Simulation summary

optB88-vdW gives monoclinic IrN2 (#14) (biaxially strained by +2.4% in the (010) plane) a calculated Eg^dir of 0.862 eV.

B3LYP gives RbNaCdO2 (C2/m) a calculated Eg^dir of 2.743 eV, a VRH shear modulus G of 17.80 GPa, a Hill-averaged Young's modulus of 45.95 GPa, a ν_VRH of 0.290, a vL (polycrystal) of 3.655 km s⁻¹ and a polycrystalline shear wave velocity of 1.986 km s⁻¹.

HSE06 gives trigonal Mg4GeSiO8 (#156) (using the Mg4SnSiO8 cell parameters) a calculated Eg^dir of 5.503 eV.

TASK predicts that tetragonal LiAgIn2S4 (#82) has a calculated Eg^dir of 2.579 eV.

GFN1-xTB (tight binding) gives rhombohedral ordered Ge0.625Si0.375 (#160) (+1.2% strain applied along the [11-20] axis) a calculated Eg^dir of 0.709 eV.

HISS+SOC gives rhombohedral ordered Cs0.8Li0.2I (#166) a calculated Eg^dir of 4.604 eV.

N12 gives monoclinic Rb2KTlI4 (#10) a calculated Eg^dir of 3.498 eV.

PBEsol+SOC gives tetragonal CdGa2Se4 (#111) a calculated Eg^dir of 0.966 eV. Experiment gives CdGa2Se4 (I-4) a smallest direct gap of 2.43 eV (direct, optical absorption).

HSE06 gives hexagonal CdS (+1.5% [1-100] uniaxial strain, lateral dimensions fixed) a calculated Eg^dir of 1.933 eV. In experiments on unstrained CdS (wurtzite, P63mc), the band gap is 2.42 eV (at Γ).

DD-r2SCANH predicts that tetragonal Ag3CuCl4 (#121) (+3.6% biaxial strain in (100), no Poisson relaxation) has a calculated Eg^dir of 3.163 eV.

RS-DDH gives wakefieldite (YVO4) a calculated Eg^dir of 5.056 eV. Experiment gives it a band gap of 3.8 eV (zircon, single crystal, optical absorption and reflectance).

HSE06 gives tetragonal CsAuC2 (#131) a calculated Eg^dir of 2.827 eV and a hole eff. mass (directional harmonic avg.) of 0.794 mₑ.

HSE06 predicts that tetragonal Al8NP7 (#115) (at a pressure of 6 GPa) has a calculated Eg^dir of 1.617 eV.

r2SCAN gives rhombohedral Pb2Sn2SeTe3 (#160) a calculated Eg^dir of 0.589 eV.

HSE06 gives tetragonal B2AsSb (#115) (shear strain of +3% between the [100] and [001] directions) a calculated Eg^dir of 1.429 eV, an energy relative to the unstrained structure of 5.730 meV per atom and a τ of 3.905 GPa.

WC gives orthorhombic MgCd2Zn2O5 (#44) a calculated Eg^dir of 0.434 eV.